the RPA on the spins' coupling (on r2SCAN+U's orbitals) gives Mn$_5$Li$_8$O$_{10}$ in P1, No. 1 an E$_{AFM}$ − E$_{FM}$ (RPA) of -27 meV per magnetic atom.
r2SCAN meta-GGA predicts that Rh$_5$Nb in Cmmm, No. 65 has an average volume per atom of 14.3 Å^3/atom.
G0W0@r2SCAN predicts that C$_{13}$H$_7$NF$_4$ in P$\bar{1}$, No. 2 has a calculated smallest vertical QP gap minus fundamental QP gap (G₀W₀ without e–h interaction) of 0.00 eV.
HSE06 hybrid DFT predicts that RbPb2F5 in I4/mcm has a calculated minimum direct energy gap of 5.25 eV and a calculated energy gap including spin-orbit interaction of 4.97 eV.
r2SCAN meta-GGA gives UN$_2$ in Fm$\bar{3}$m, No. 225 a net magnetic moment μ of 0.00 μB per atom.
AFQMC on cohesion (against r2SCAN) predicts that Mg$_2$BaSb$_2$ in P$\bar{3}$m1, No. 164 has an auxiliary-field quantum Monte Carlo correction to the cohesive energy of 0.03 eV per atom.
r2SCAN+U predicts that V$_4$MgO$_{10}$ in P$\bar{1}$, No. 2 has a calculated minimum direct energy gap of 1.23 eV.
GGA-PBEsol gives LiFeAlH6 in P63 a net magnetic moment μ of 0.00 μB per atom.
HSE06 hybrid DFT gives corundum-type In$_2$O$_3$ a calculated bandgap energy of 2.78 eV. In the lab, it shows a band gap of 3.0 eV (corundum type, approximate).
HSE06 hybrid DFT gives Li2BeSiO4 in C2221 a calculated minimum direct energy gap of 7.69 eV.
r2SCAN meta-GGA predicts that Co$_{13}$Fe$_2$ in P$\bar{1}$, No. 2 has a crystal density of 8.87 g/cc, an E$_{hull}$ (compound itself excluded from the hull) of 54 meV atom⁻¹, a cohesive energy E$_c$ of 4.72 eV per atom and a DOS at the Fermi level of 0.66 per eV per atom.
r2SCAN meta-GGA predicts that NiAs-type BiNi has an incompressibility of 102 GPa.
r2SCAN meta-GGA gives CoMn$_2$Ge in Imm2, No. 44 a largest site-resolved magnetic moment of 3.51 μB, a net magnetization of 0.00 T, a Fermi-level spin polarization magnitude of 0.00 % and an energy advantage of parallel spin alignment over the best alternative arrangement of -44 meV per magnetic atom. Measurements on CoMn2Ge (F-43m) find a saturation moment per atom of 0.7475 μB (polycrystal, 5 K, SQUID).
r2SCAN meta-GGA gives ScTaC2 in R-3m a crystal density of 8.87 g/cc, an E$_{hull}$ (compound itself excluded from the hull) of -38 meV atom⁻¹, a cohesive energy E$_c$ of 7.63 eV per atom and a DOS at the Fermi level of 0.12 per eV per atom.
r2SCAN+U+rVV10 predicts that MoCu$_2$O$_5$ in C2/m, No. 12 has a G of 20 GPa and a Young's modulus (Y) of 54 GPa.
r2SCAN meta-GGA gives AlBa$_4$SbO$_8$ in Cmmm, No. 65 a G of 51 GPa and a Young's modulus (Y) of 132 GPa.